PBEsol predicts that RbCsMgBr4 (rubidium cesium magnesium bromide) (I4mm) has a calculated bandgap of 3.76 eV.
r2SCAN+rVV10 gives ordered Sc0.2Al0.8N (I-4m2) (under uniaxial strain of -2.25% in the [100] direction, other dimensions fixed) a calculated bandgap of 2.95 eV. Experimentally, Sc0.2Al0.8N (wurtzite, P63mc) has a band gap of 5.4 eV (film, optical absorption).
r2SCAN predicts that Pb2Te3 (lead telluride) (R-3m) has a calculated bandgap of 0.00 eV.
HSE06 gives Cd6S4TeSe (Cm) a calculated bandgap of 1.88 eV.
PBEsol predicts that CeCuOS (P4/nmm) has a calculated bandgap of 0.00 eV.
WC predicts that Ni3CuAl2 (P3m1) has a calculated bandgap of 0.00 eV.
r2SCAN predicts that La2RhAuC (lanthanum rhodium gold carbide) (P4/mmm) has a calculated bandgap of 0.00 eV.
HSE06 gives intermetallic NbW (Pm-3m) a calculated bandgap of 0.00 eV.
HSE06 predicts that double perovskite NaLa2TaO6 (shear strain of +1.5% between the [010] and [100] directions) has a calculated bandgap of 5.74 eV.
DD-RSH-CAM predicts that Sr2HfS4 (strontium hafnium sulfide) (Pbam) has a calculated bandgap of 2.92 eV.
DD-RSH-CAM gives MgAl2SeS3 (Cm) a calculated bandgap of 4.28 eV.
rSCAN gives chlorargyrite (silver chloride) a calculated bandgap of 1.39 eV. In the lab, it shows a band gap of 3.25 eV (0 K, indirect).
HSE06 predicts that ZnIn2SnN4 (zinc indium tin nitride) (I-4) (shear strain of +6.75% between the [100] and [001] directions) has a calculated bandgap of 0.67 eV.
HSE06 gives ordered In0.6Ga0.4As (R3m) a calculated bandgap of 0.42 eV.
HISS predicts that ordered GaP0.6Sb0.4 (Imm2) has a calculated bandgap of 1.21 eV.
SCAN+rVV10 predicts that CuHgGaTe3 (copper mercury gallium telluride) (Cm) has a calculated bandgap of 0.00 eV.
TASK gives ordered Mg0.25Zn0.75S (P-4m2) (with the lattice vectors of CdZn3S4) a calculated bandgap of 4.02 eV. When Mg0.25Zn0.75S (alloy, P63mc) is measured, the band gap is 3.95 eV (film, 300 K, optical transmission).
HSE06 predicts that SrCd2O3 (strontium cadmium oxide) (Immm) (with the lattice vectors of SrZn2O3) has a calculated bandgap of 1.43 eV.
vdW-DF-cx gives GaBNP (P3m1) (under 6 GPa) a calculated bandgap of 0.61 eV.
PBEsol predicts that Y3PdAg2 (P4/mmm) (at 1 GPa) has a calculated bandgap of 0.00 eV.
HISS predicts that Rh2MnAl (P4/mmm) has a calculated bandgap of 0.00 eV.
r2SCAN gives Bi7Sb (bismuth antimonide) (R3m) a calculated bandgap of 0.00 eV.
mTASK gives PbCd2Te3 (lead cadmium telluride) (Cc) a calculated bandgap of 2.41 eV.
HSE06 gives intermetallic Sc2Pb (P6_3/mmc) (with the lattice vectors of Sc2Sn) a calculated bandgap of 0.00 eV.
DD-PBE0 predicts that SiO2 (P6322) has a calculated bandgap of 10.44 eV. Experiment gives SiO2 (P3221) an optical gap of 8.5 eV (the onset of absorption, not the exciton's peak, at 80 K, by optical absorption, on a single crystal).
MS-B86bl predicts that ordered HfSi0.75Ge0.25 (Pmm2) has a calculated bandgap of 0.00 eV.
HSE06 gives magnesium metagermanate ilmenite a calculated bandgap of 6.01 eV. In the lab, MgGeO3 (Pbca) shows an optical gap of 5.68 eV (polycrystal, 295 K, diffuse reflectance).
HSE06 predicts that Ga2Al2NSb3 (Cm) has a calculated bandgap of 0.00 eV.
vdW-DF2 gives intermetallic RhPd (P4/mmm) a calculated bandgap of 0.00 eV.
mTASK predicts that In3Al4P7 (R3m) has a calculated bandgap of 2.44 eV.
r2SCAN0 predicts that ordered In0.8Al0.2Sb (I-4) has a calculated bandgap of 1.61 eV.
PBEsol gives In4SbPBi2 (I-4) (+2% isotropic strain within the (001) plane) a calculated bandgap of 0.00 eV.